{"formula": "PbO", "sg": "#129", "xc": "DFT-HSE06", "computed band gap [eV]": 2.0, "expt.": "band gap 1.9 eV (litharge (α, tetragonal))"}
{"formula": "Hf3ZrO8", "sg": "#111", "case": "+1% biaxial strain in the (001) plane", "xc": "HSE06@PBE", "computed band gap [eV]": 6.2}
{"formula": "γ-Ge3N4", "xc": "HSE06@PBE", "computed band gap [eV]": 3.1}
{"formula": "Na4Ag4SeSTe2", "sg": "#107", "case": "+1.2% biaxial strain in the (001) plane", "xc": "HSE06@PBE", "computed band gap [eV]": 0.9}
{"formula": "Al3Co", "sg": "#44", "xc": "revTPSS", "computed band gap [eV]": 0.0}
{"formula": "CaPbHf2O6", "sg": "#123", "xc": "HSE06@PBE", "computed band gap [eV]": 4.5}
{"formula": "HfTiCSi", "sg": "#160", "case": "+4.5% biaxial strain in the (0001) plane, other dimensions held", "xc": "DFT-r2SCAN", "computed band gap [eV]": 0.0}
{"formula": "baddeleyite-type TiO2", "sg": "P21/c", "case": "at 16 GPa", "xc": "DFT-HSE06", "computed band gap [eV]": 3.8, "expt.": "TiO2 (anatase, I41/amd) at ambient pressure: band gap 3.2 eV (bulk)"}
{"formula": "GeSi5", "sg": "#156", "xc": "PBEsol0", "computed band gap [eV]": 1.8}
{"formula": "Mo2Se3Te", "sg": "#164", "case": "P-3m1 order with 24% unlike pairs", "xc": "HSE06@PBE", "computed band gap [eV]": 0.7, "expt.": "Mo2Se3Te (alloy, P63/mmc): optical gap 1.42 eV (1 layer, photoluminescence peak)"}
{"formula": "MgZnSn2O6", "sg": "R3", "case": "at 8 GPa", "xc": "PBE+U", "computed band gap [eV]": 2.5}
{"formula": "InAlO3", "sg": "#155", "xc": "DFT-r2SCAN", "computed band gap [eV]": 3.2}